Simulation summary

According to PBE+D3(BJ), a neutral vacant sulfur site (site 1 of 2) in TaS$_2$ (R$\bar{3}$m, rhombohedral) (24 atoms/cell) has an average displacement of first-nearest-neighbor atoms away from the defect site of -0.048 angstrom and a maximum host-atom displacement of 0.084 angstrom. When bulk Hf3S5Se (alloy, P-3m1) is measured, the band gap is 1.73 eV (300 K, optical absorption edge). According to GGA-PBEsol, a 2D sheet of Hf$_3$S$_5$Se (R3, rhombohedral) (thickness 1 layer) has a calculated smallest direct gap of 1.679 eV. At the SevenNet-l3i5+D3(BJ) (machine-learned potential) level, the (11$\bar{2}$0) ZnMgO$_2$ surface (R$\bar{3}$m, rhombohedral) (9.1 Å thick film) shows a specific surface energy of 2.12 J/m². According to MACE-MPA-0+D3(BJ) (machine-learned potential), CdBiO2Br (P21/m) has a B$_0$ of 47 GPa. According to GGA-PBEsol, the (101) PaBr$_4$ surface (I4$_1$/amd, tetragonal) (5.9 Å thick film) has an average nearest-neighbor distance of 2.780 angstrom, a slab thickness between the outermost nuclei of 5.117 angstrom and a shortest interatomic distance of 2.654 angstrom. According to revPBE, titanium-site hafnium (next to 3 S and 3 Se) in Ti$_3$SeS$_2$ (P$\bar{6}$m2, hexagonal) (sublattice concentration 1/12) (remark: doubtful: it includes the strain energy of another functional's geometry) has a substitutional energy of 0.05 eV. According to GGA-PBE, Al4Ga8C3 (C2) has a formation enthalpy of 0.28 eV per atom. At the GGA-PBEsol level, the (11$\bar{2}$0) GaInN$_2$ surface (R3m, rhombohedral) (8.4 Å thick film) shows an EA of 4.65 eV. According to PBEsol+D3, the (010) surface of HgZn5Te6 (Cm) (6.5 Å film) has an ionization potential of 5.23 eV. According to r2SCAN+SOC, the (100) TiZrSi$_2$ surface (Pmn2$_1$, orthorhombic) (7.4 Å thick film) (remark: doubtful: it includes the strain energy of another functional's geometry) has a specific surface energy of 1.92 J/m². According to DFT-LDA, SiSeS (Ima2, orthorhombic) (remark: doubtful: it includes the strain energy of another functional's geometry) has a formation enthalpy of -0.54 eV per atom. According to PBE+D3(BJ), Ti$_3$ZrN$_4$Cl$_4$ (Cmm2, orthorhombic) has a volume of 17.3 Å3/atom.